Simulation summary

InAlNSb (P3m1) / PBE / density of states within about 0.2 eV of the Fermi level 0.223 states/eV per atom
Zn₂As₃I (C2/c), +0.75% [010] uniaxial strain / HSE06@PBE / calculated band gap 1.58 eV
Mg₃FeSi₂O₈ (Pmc2₁), (001) biaxial strain, ε_∥ = +2%, ε_⊥ = 0 / r2SCAN / mean distance to the nearest neighbour 1.768 Å / shortest distance from Mg to its first shell of neighbours 2.061 Å / longest distance from Mg to its first shell of neighbours 2.249 Å
YNbO₄ (P2₁/c) / revPBE / calculated smallest direct gap 2.099 eV; vs experiment: YNbO4 (C2/c): optical gap = 4.4 eV (luminescence excitation spectrum)
HfIr₂ (Fd-3m), lattice parameters set to HfCo₂ values / optB88-vdW / density of states at the Fermi level 0.683 states/eV per atom
NbAs (I4₁md) / PBE / volume 17.8 Å³/atom; vs experiment: volume = 17.39 Å³/atom (diffraction)
ordered NiSi₀.₂₅Ge₀.₇₅ (Cm) / PBE / formation energy -0.27 eV/atom
GaB₇N₆P₂ (Cm), pressurized to 1.5 GPa / PBE+D3(BJ) / hole mass (harmonic mean over directions) 0.418 m_e
ordered GaP₀.₇₅As₀.₂₅ (Cm), -3% [010] uniaxial strain / PET-OMAD-S (machine-learned potential) / energy relative to the unstrained cell 6.945 meV/atom / uniaxial stress, positive in tension -3.663 GPa
Ba2LaCu2TaO8 (P4/mmm) / r2SCAN / formation energy -2.69 eV/atom
Pt₂NiCd (C2/m), -0.5% isotropic strain within the (010) plane / PBE / calculated band gap 0.00 eV
NaV₂O₅ (Pmmn), relaxed from the Pmn2_1 phase / PBE (remark: doubtful: it includes the strain energy of another functional's geometry) / formation energy -2.34 eV/atom
WMoGeSi₃ (Amm2) / r2SCAN / formation energy -0.27 eV/atom
ordered Zr₀.₇₅Ti₀.₂₅O₂ (I-42m) / rigid-ion Morse (force field) / volume 11.2 Å³/atom
Rb4VS4 (P-43m) / r2SCAN (remark: doubtful: it includes the strain energy of another functional's geometry) / formation energy -1.26 eV/atom
MnBi₂Te₄, 2D sheet, isotropic in-plane strain of +6% / rSCAN / net magnetic moment 0.71 μB/atom
ZrPtS4 (P2/m) / GW (G0W0@PBE) / calculated band gap 1.26 eV
Bi2RuFeO6 (R3), +0.8% uniaxial strain along [0001] / MACE-MPA-0 (machine-learned potential) / volume 13.0 Å³/atom
VTe₂, 2D sheet / PBEsol / spin polarisation near the Fermi level -23.98 %
DyFe2SiC (Cmcm) / PBE (remark: 4f levels left out) / calculated gap between filled and empty bands at the mesh's k-points, which can be wider than the band gap (0 if under 0.1 eV) 0.00 eV
RbLaAl₂As₂ (Pm) / PET-OMAD-S (machine-learned potential) / shear modulus (Hill average) 14.57 GPa / Young's modulus (Hill average) 36.72 GPa / Poisson's ratio (Hill average) 0.261 / longitudinal speed of sound in a polycrystal 3.475 km/s / transverse speed of sound in a polycrystal 1.978 km/s / elastic Debye temperature 206.5 K
NbAu₂ (P6/mmm), pressurized to 3 GPa / rSCAN / volume 17.0 Å³/atom; vs experiment: NbAu2 (P6/mmm) at ambient pressure: volume = 16.69 Å³/atom (diffraction)
TiSeTe (P-3m1), on the lattice of MoSeTe / RPBE / density of states within about 0.2 eV of the Fermi level 0.831 states/eV per atom
BiSb₃Se₄Te₂, 2D sheet, isotropic in-plane strain of +1.6% / r2SCAN+rVV10 / electron affinity 4.96 eV